Computed values

r2SCAN+rVV10//rev-vdW-DF2 run on Pt2Al (space group Pnma, no. 62) finished: E_form = -0.89 eV atom⁻¹; vs experiment: Pt2Al (Pmma): formation enthalpy = -264 kJ/mol (quoted from the de Boer 1988 and Pretorius 1991 compilations)
r2SCAN+rVV10 run on polar orthorhombic (Pca21) ZrO2, (101) film at 0% biaxial strain, single domain, axis 1 the long one and 3 along the polarization as counted from fluorite (remark: not checked against measurements) finished: e33 = -1.66 C/m2, e31 = -1.67 C/m2, e32 = -1.91 C/m2, e15 = -0.26 C/m2, e24 = 0.73 C/m2
LAK on r2SCAN geometries run on amorphous InGaZnO4 cooled from the melt at 270 K/ps, O atom (bonded to 1 In, 2 Ga and 1 Zn at 1.89 to 2.27 Å), quenched, defect-free, sample ID 6 (remark: such values missed their lab check; a learned potential made the glass) finished: oxygen-17 quadrupolar coupling C_Q = 1.63 MHz
B2GP-PLYP-D3(BJ)//ωB97X-D3(BJ) run on the gas-phase dissociation MoClBr3 → MoBr3 + Cl (remark: not checked against measurements) finished: 0 K bond dissociation energy = 3.59 eV
transition-state theory on r2SCAN+rVV10 run on amorphous SiO2 with 4.1 OH per nm², reaction O-H* + MoCl5 → O-MoCl4* + HCl at a full inhibitor layer of butyl(dimethylamino)dimethylsilane (bound by SiMe2(nBu)(NMe2) + H* → SiC6H15* + C2H7N; 2.1 per nm²), 1.45 nm² cell, gas at 10 Pa (remark: not checked against measurements; from a constrained structure, not a true saddle; one patch of a glass that a learned potential made; the slab has a lower form; with estimated vibrations) finished: Arrhenius parameter E_a for the rate constant from the adsorbed state at 400 °C = 1.09 eV, log10(A / s⁻¹) for the reaction from the adsorbed state at 400 °C = 12.2, base-10 logarithm of the unimolecular rate constant from the adsorbed state in s⁻¹ at 400 °C = 4.1, log10(k_rev/s⁻¹) at 400 °C = 11.2, log10 of the reactive sticking coefficient at 400 °C = -8.6
r2SCAN+rVV10//rev-vdW-DF2 run on the reaction BH3* → BH2* + H* on Ru(0001) precovered with 2.5 acac per nm², 1.59 nm² cell, acac: acetylacetonate (remark: the same calculation in rev-vdW-DF2 missed its lab check on clean surfaces' barriers; the clean surface's cell may differ in width; the top lies below the separated reactants or products) finished: transition-state destabilisation relative to the clean surface, both energies referenced to the gas (positive = less stable) = 0.27 eV
r2SCAN+rVV10 run on SiH2(NHtBu)2 adsorbed on bare rutile SnO2(110), molecularly adsorbed at 0.58 per nm² (remark: at best metastable, as a reacted form is lower in r2SCAN+rVV10) finished: shortest interfacial N-Sn bond, adsorbate N to substrate Sn = 2.36 Å, shortest interfacial H-Sn bond, adsorbate H to substrate Sn = 2.00 Å, smallest H-acceptor separation among adsorbate-donated N-H···O hydrogen bonds = 1.85 Å, largest Si-N bond length change upon adsorption = 0.090 Å, largest C-N bond length change upon adsorption = 0.085 Å, largest Si-H bond length change upon adsorption = 0.058 Å
HSE run on gallium mononitride, oxygen–fluorine defect pair (O_{N}–F_{N}), ground-state structure at each charge state q (remark: not checked against measurements) finished: relaxation volume in charge state +1 with the Fermi level at the valence band maximum = 6.1 Å^3, defect relaxation volume in charge state +1 at E_F = E_CBM = 12.2 Å^3, linear strain dependence of the formation energy under in-plane biaxial tension on (001), defect charge +1, Fermi level pinned at the valence band edge = -208 meV/%, strain sensitivity of the defect formation energy under [100] uniaxial tensile stress, signed minimum over orientations (q = +1, Fermi level at VBM) = -81 meV/%, strain coefficient of the formation energy (tension positive) for uniaxial loading along [100] with free lateral relaxation, most positive over orientations, charge +1, Fermi level at E_V = -50 meV/%
HSE06 on r2SCAN geometries run on carborundum (space group P63mc, no. 186), hydrogen interstitial at the 30-degree C-core basal-plane Shockley partial, 4H polytype, Burgers vector 1/3⟨1-100⟩, line along ⟨11-20⟩, glide plane (0001), core structure: glide set, with its core atoms paired along the line, one defect per 12.3 Å of line (remark: the same calculation in r2SCAN missed its lab check in Si; the core shifts or is rebuilt, so it depends on the defects' spacing) finished: segregation energy from the bulk (charge state +1) to the dislocation core (charge state 0), Fermi level at mid-gap, sign chosen so that positive means attraction = 2.51 eV, dislocation binding energy of the defect with charge -1, positive if attractive = 2.80 eV
r²SCAN run on Pb at the Σ9 (221)[1-10] symmetric tilt grain boundary in fcc Cu, one solute atom per 0.77 nm² (remark: not checked against measurements) finished: free surface segregation energy E_seg (bulk Cu substitutional reference, as-cleaved solute site, exothermic negative) = -2.33 eV
r2SCAN + one-dimensional multiphonon theory with HSE06 coupling run on diamond cubic Si (space group Fd-3m), interstitial Ta, net spin 3 μB at charge +2 and 2 μB at charge +1 (remark: the spin is unsure; other routes probably dominate; such values missed their lab check badly, and real capture can be far faster) finished: direct NMP hole capture cross section, 300 K, charge state +1 = 8.2e-18 cm²
HSE06 on r2SCAN+rVV10 geometries run on wurtzite-type AlN with boron substituted on 16.7% of the cation sites, (0001)-oriented film at 0% biaxial strain, single Al40B8N48 special quasirandom structure, lowest unconstrained polarization-switching path found for 48 formula units (remark: not checked against measurements) finished: polarization switching barrier = 77.9 meV per formula unit
transition-state theory on optB88-vdW//r2SCAN+rVV10 (no better than guessing on published processes) run on bare Pt(111) versus amorphous SiO2 with 4.1 OH per nm², initial uptake of MoCl5 after the inhibitor trimethoxy(propyl)silane (100 Pa; a layer with a one-molecule gap in each cell wherever it stays), precursor at 10 Pa (remark: r2SCAN+rVV10 missed its lab check on sticking probabilities; first steps on ideal surfaces, not a film's selectivity; one patch of a glass that a learned potential made; the limits are for a further step that takes 1 s or no time; the slab has a lower form; this approach missed its lab check on selectivity; uptake on Pt(111) is rough; uptake on SiO2 may be too low) finished: lower limit of log10 of the uptake-rate ratio Pt(111)/SiO2 at 550 °C = -2.0, upper limit of log10(R_Pt(111)/R_SiO2) for uptake at 550 °C = 1.0
harmonic transition-state theory on RPBE//rev-vdW-DF2 run on CH2CH(a) → C2H2(a) + H(a) on the Mo(111) facet finished: log10 of the forward rate coefficient in s⁻¹ at 200 °C = 9.1, log10 of the forward rate coefficient in s⁻¹ at 300 °C = 9.7, log10 of the forward rate coefficient in s⁻¹ at 400 °C = 10.2, log10 of the reverse rate constant in s⁻¹ at 300 °C, per site at unit coverages = 3.6
transition-state theory on r2SCAN+rVV10 run on amorphous SiO2 with one OH group to six Si (modelled as Si36O75H6), one Xe atom, at one cell's bottleneck, in a ring of 12 Si and 12 O atoms, centred 2.36 Å from the nearest atom of the undisturbed glass, closest contact Xe to O 2.89 Å (remark: not checked against measurements; the glass is a bond-switching model; uncertain by an order of magnitude or more; a real film may be far more permeable) finished: decadic logarithm of the gas permeability coefficient in mol·m⁻¹·s⁻¹·Pa⁻¹ for that cell at infinite dilution and 25 °C = -34.7, decadic logarithm of the gas permeability coefficient in mol·m⁻¹·s⁻¹·Pa⁻¹ for that cell at infinite dilution and 200 °C = -27.3, decadic logarithm of the gas permeability coefficient in mol·m⁻¹·s⁻¹·Pa⁻¹ for that cell at infinite dilution and 400 °C = -23.4
r²SCAN run on a-In–Ga–Zn–O with cation ratio In:Ga:Zn = 2:1:2, O atom (bonded to 2 In, 1 Ga and 1 Zn; 3.99 Å from the defect) at interstitial H (charge -1; as H on metal; nearest metals In at 1.8 Å, Zn at 1.8 Å, In at 3.0 Å, Zn at 3.1 Å and Zn at 3.2 Å) (remark: not checked against measurements; a learned potential made the glass; usually not the lowest form at this charge; without the cell's charged background, about 0.2 eV higher per unit of positive charge; with the core hole its sign may differ) finished: O 1s BE shift (initial state only) vs. mean O BE of the defect-free film = 0.39 eV, initial-state ΔBE(O 1s) vs. the same atom without the defect = 0.15 eV
ωB97M(2)//PBE0-D3(BJ) run on the gas-phase reaction S(OMe)2 → S(OMe) + OMe (remark: not checked against measurements) finished: BDE at 298 K = 269.3 kJ/mol
PBE0-D3(BJ)/SMD//B3LYP-D4 run on the aqueous cleavage of the Si-N bond of Si(OH)3-NHSiF3 (a cluster model of silicon nitride) by HF with H3O⁺, 3 further explicit waters, etchant at 1 mol/L, its parts already together, associative path (remark: this method missed its lab check) finished: Gibbs free energy of the reactant complex relative to the separated reactants at 25 °C = 22.2 kJ/mol, G_rel of the Si–F bond-forming, H-transfer transition state TS1 (25 °C, zero at separated reactants) = 56.5 kJ/mol, free energy of intermediate 1 (adduct) at 25 °C with respect to the separated reactants = 34.1 kJ/mol, ΔG of the second intermediate vs. separated reactants (adduct, 25 °C) = 10.5 kJ/mol, G(TS3, H transfer) − G(isolated reactants) at 25 °C = 39.9 kJ/mol, ΔG(separated reactants → adduct IM3) at 25 °C = 20.4 kJ/mol
B3LYP-D4/C-PCM run on first transition state in the aqueous cleavage of the Si-C bond of Si(OH)3-CH2CH2SiH3 (a cluster model of SiC or SiCO) by OH⁻, 3 further explicit waters, etchant at 1 mol/L, associative path; at this point: Si-O forms finished: Si-C bond distance (bond to the leaving group) = 1.880 Å, magnitude of the imaginary frequency ν‡ = 192 cm-1, d(Si–O) of the forming bond = 2.323 Å, angle between the forming bond and the leaving-group bond = 85 °
ωB97M-V//ωB97X-D3(BJ) run on the gas-phase dissociation SiCl3(OtBu) → SiCl3 + OtBu (remark: not checked against measurements) finished: 0 K bond dissociation energy = 5.14 eV
r2SCAN+rVV10 run on isolated Pt adatom on graphene (remark: this method missed its lab check on metal adatoms) finished: adatom adsorption energy, E_ads = E(slab+atom) − E(slab) − E(atom) = -1.741 eV
RPBE//rev-vdW-DF2 run on reaction Ti(CH3CH(CH3)O)(NH2)* → Ti(CH3CH(CH3)O)(NH)* + H* on N/Ti-terminated TiN(100) (remark: this method puts whole depositions too far uphill) finished: ΔE of reaction with adsorbates at infinite separation = 0.68 eV
r²SCAN run on polar Pca2₁ orthorhombic HfO2, (011) film at 0% in-plane biaxial strain, single-domain switching, polar and nonpolar (spacer) layers trading places (remark: the same calculation in r2SCAN+rVV10 missed its lab check; real films switch at far lower fields) finished: E_c (intrinsic, max. path slope, forward) = 18.8 MV/cm, intrinsic switching field from the maximum slope of the energy path, backward = 19.0 MV/cm
LC-ωPBE-D3(BJ)/SMD//B3LYP-D4 with no outer waters run on the aqueous conversion of [In(HO2)(OH)(H2O)4]⁺ (octahedral, singlet, ligand bound by 1 O, protonated at O) to [In(HO2)(OH)(H2O)3]⁺ (trigonal bipyramidal, singlet, ligand bound by 1 O, protonated at O), balanced by liquid water; ligand, in any protonation state: peroxide (remark: not checked against measurements) finished: standard free energy change ΔG° at 25 °C = 11.6 kJ/mol
rev-vdW-DF2 run on solid Mo(C4H6F3O)4O (C4H6F3O has SMILES CC(C)([O-])C(F)(F)F), molecular crystal, space group P-1, hypothetical packing copied from the W analogue (remark: this method missed its lab check on differences between like compounds; this functional's sublimation energies depend on the pseudopotentials) finished: static sublimation energy without vibrational contributions = 125.2 kJ/mol, solid-to-gas enthalpy change at 298 K = 120.9 kJ/mol, crystal dissociation energy into unrelaxed monomers = 130.9 kJ/mol, ΔE_intra (crystal conformation → relaxed gas-phase conformation) = -5.7 kJ/mol
HISS run on near-interface H interstitial in Si3N4/Si(001), d = 1.5 Å from interface 1 into a-Si3N4, bonding: 1 N (q = +1), 1 Si (q = -1) (remark: one site in one model; shallow levels aren't counted) finished: q(E_F = E_VBM), Si = 1 e, most stable charge state for a Fermi level at the Si conduction-band edge = -1 e
B3LYP-D4/C-PCM run on first Si-N hydrolysis intermediate (silicon nitride cluster model Si(OH)3-NHSiH3, NH3-assisted, aqueous), 3 further explicit waters, etchant at 1 mol/L, associative path; at this point: adduct finished: Si-N bond distance (bond to the leaving group) = 1.745 Å
GGA-PBEsol run on B2 ScCd (space group Pm-3m, no. 221), r2SCAN lattice parameters and atomic positions finished: mean Fermi velocity v_F = 4.00 ×10⁵ m/s
r2SCAN-D4/SMD//B3LYP-D4 run on HF2⁻-induced Si–Si bond breaking in water at SiF-Si underneath the dimer of the H-passivated Si9 cage mimicking Si(100), 3 additional explicit H₂O, etchant at 1 mol L⁻¹, associative reaction path (remark: this method missed its lab check; no saddle was found, so a constrained structure stands in for it) finished: ΔG(TS3) vs. separated reactants (Si–F formation, H transfer, 25 °C) = 70.0 kJ/mol
PBEsol (partly with r2SCAN force constants) + T-matrix and Boltzmann transport run on wurtzite AlN (space group P63mc), Ir on Al's site, charge +2, no free-carrier scattering, 1e20 defects/cm³ (remark: the same calculation in r2SCAN missed its lab check on dopants that give free carriers; the defect's scattering is probably a little low; from a small supercell, whose images affect the defect strongly) finished: lattice thermal conductivity perpendicular to the c axis at 300 K = 88.1 W m⁻¹ K⁻¹, κ_L ∥ c at 300 K = 91.8 W m⁻¹ K⁻¹
harmonic transition-state theory on r2SCAN+rVV10//rev-vdW-DF2 run on reaction Mo(N(CH3)2)(NH3)* → Mo(N(CH3)2)(NH2)* + H* on Mo/N-terminated β-Mo2N(001) (remark: the same calculation in rev-vdW-DF2 missed its lab check on barriers) finished: log10 of the forward rate coefficient in s⁻¹ at 200 °C = 6.6, log10 of the forward rate coefficient in s⁻¹ at 300 °C = 7.6, log10 of the forward rate coefficient in s⁻¹ at 400 °C = 8.3, log10 of the reverse rate constant in s⁻¹ at 300 °C, per site at unit coverages = -2.8
rev-vdW-DF2 run on BC adsorbed on Rh(111) finished: net Bader charge of the adsorbate = -0.24 e, change in work function due to adsorption of one adsorbate per 1.01 nm² = 0.08 eV, largest harmonic frequency of the adsorbed species = 996 cm-1